Computed values

## C₅H₉Cl₄Hg₂NO₂ [P1]
HSE06+D3 results
calculated smallest direct gap: 4.661 eV

## ordered Sc₂Te₀.₅Se₂.₅ [C2], +3.6% axial strain along [100] at fixed cross-section
PET-OMat-S (machine-learned potential) results
energy relative to the unstrained cell: 8.886 meV/atom
uniaxial stress, positive in tension: 3.089 GPa

## C₂₄H₁₈N₆ [P-1], under 0.5 GPa
r2SCAN+D3(BJ) results
volume: 9.3 Å³ per atom
measured: C24H18N6 (P-1) at ambient pressure: volume = 10.20 Å³/atom (298 K, diffraction)

## inverse spinel Mg2TiO4 [Imma], -1.5% biaxial strain in the (010) plane
rigid-ion Morse (force field) results
volume: 10.8 Å³ per atom